Simulation summary

Formula; Symmetry; Case; Functional; Remark; Conduction band minimum below the vacuum level [eV]; experiment
SnBiSbTe4; -; sheet; HSEsol; doubtful; 4.43; -
ordered Sr0.5Ca0.5Zn2P2; C2/m; (010) surface plane, 6.0-Å-thick slab; HSE06@PBE; -; 2.99; -
Cs4PdNiSb4; C2/m; (010) surface plane, 7.6-Å-thick slab; DFT (PBE); doubtful: the cells may differ in a second way, such as a distortion that only some of them made, so their differences needn't come from the stated change; 1.62; -
SnSSe; C2/m; sheet, 2 layers; r2SCAN meta-GGA; -; 5.26; -
rutile TiO2; P4_2/mnm; (100) surface plane, 9.2-Å-thick slab; DFT (PBEsol); -; 5.24; TiO2 (rutile, P42/mnm): electron affinity 4 eV (single crystal, vacuum-reduced n-type, derived using Au work function 4.9 eV, Au Schottky barrier height)
InGaAsBi; R3m; (11-20) surface plane, 11.0-Å-thick slab; DFT (PBEsol); -; 4.08; -
ZrSnS4; Imma; (110) surface plane, 10.3-Å-thick slab; optB88-vdW; -; 5.31; -
orthorhombic GeS; -; two-dimensional crystal, 4 ML; HSE06@PBE; -; 3.34; GeS (Pnma): electron affinity 4.11 eV (photoemission ionisation energy minus band gap)
ordered Hf0.5Zr0.5O2; -; (001)-oriented slab, thickness ≈ 8 Å, indexed as {101} in the underlying tetragonal cell, S substituted for the outermost O; RPBE; -; 4.68; -
alpha-cristobalite-like CO2; -; (001) surface plane, 9.9-Å-thick slab; r2SCAN meta-GGA; -; 3.18; -
ZnSe; -; (110) surface plane, 6.0-Å-thick slab; DFT (PBE); -; 3.79; electron affinity 4.12 eV ((110) face, photoemission ionisation energy minus band gap)
low-cristobalite GaPO4; -; (110) surface plane, 14.5-Å-thick slab; DFT (PBE); -; 3.94; -